We ran PET-MAD-S 1.6+D3(BJ) (machine-learned potential) on chalcopyrite InAuSe2 (remark: without LO-TO splitting) and found that its highest Γ-point phonon frequency is 211 cm-1.

When orthorhombic NiIrMnV (Pmmm, No. 47) is calculated with PBEsol (remark: doubtful), the volume is 12 Å³ per atom.

We ran r²SCAN+D3(BJ)-ATM+SOC on orthorhombic Sn2AlZnBa3 (Imm2, No. 44) and found that its ΔHf is -0.6 eV atom⁻¹.

We ran r2SCAN on ZrTi2Pt (Ama2) (on the lattice of Ti2VPt) and found that its DOS near EF (about ±0.2 eV) is 1.036 states/eV per atom.

We ran MACE-MPA-0 (machine-learned potential) on tetragonal Ir2CoCr13 (P4/mmm, No. 123) and found that its bulk modulus is 176 GPa.

We ran PBE0 on rhombohedral CoKO2 (R-3m, No. 166) and found that its calculated direct band gap is 4.950 eV.

We ran rSCAN on orthorhombic GaV3C (Cmcm, No. 63) (under 3 GPa) and found that its DOS near EF (about ±0.2 eV) is 0.565 states/eV per atom.

When GeH3Cl (Cmc21) is calculated with HSE12, the calculated direct band gap is 6.677 eV and the direction-averaged hole mass mh (harmonic mean) is 1.533 m_0.

We ran PBEsol on rhombohedral MoWO6 (R3m, No. 160) (biaxially strained by -0.5% in the (0001) plane) and found that its volume is 14 Å³ per atom.

When tetragonal Sn2CaSrO6 (P4/mmm, No. 123) is calculated with WC (remark: doubtful: it includes the strain energy of another functional's geometry), the ΔHf is -2.2 eV atom⁻¹.

When tetragonal Os2PuGe2 (I4/mmm, No. 139) is calculated with MGGAC, the magnetic moment is 1.1 μ_B/atom.

As measured, Zr6FeSb2 (P-62m) has a = 7.752, c = 3.663 Å (polycrystal, powder XRD). When Zr6FeSb2 (P-62m) is calculated with r2SCAN, the lattice parameter along the a axis is 7.816 angstrom, the cell parameter along the c axis is 3.614 angstrom, the theoretical density is 7.354 g/cm³ and the mean NN distance is 2.818 angstrom.

When orthorhombic PF3 (phosphorus(III) fluoride) (Ama2, No. 40) (biaxially strained by +1.5% in the (100) plane) is calculated with r²SCAN+D4 (remark: doubtful), the direction-averaged hole mass mh (harmonic mean) is 5.382 m_0.

When orthorhombic V4O9 (Pnma, No. 62) (uniaxially strained by +1% along [010]) is calculated with LDA, the magnetic moment is 0.1 μ_B/atom.

When As4SiS8 (F-43m) (at 4.5 GPa) is calculated with HSE06+BSE, the median energy of optical excitations is 4.109 eV.

When tetragonal GaKSiS4 (I-4, No. 82) is calculated with r2SCAN, the ΔHf is -1.0 eV atom⁻¹.